compound  space group  method  incompressibility [GPa]  lab value
Ca₃Cr₂Si₃O₁₂ garnet  -  PBE0  160  bulk modulus = 165.2 GPa (uvarovite)
GdFe₃(BO₃)₄  R32  PBE0  182  -
ilmenite-type MgTiO₃  -  rVV10  164  bulk modulus = 161 GPa (single crystal, high-pressure single-crystal X-ray diffraction)
NaCl-type BaSe  -  PET-MAD, Reuss's bound at 300 K, on a structure that the potential relaxed and DFT didn't  38  bulk modulus = 43.4 GPa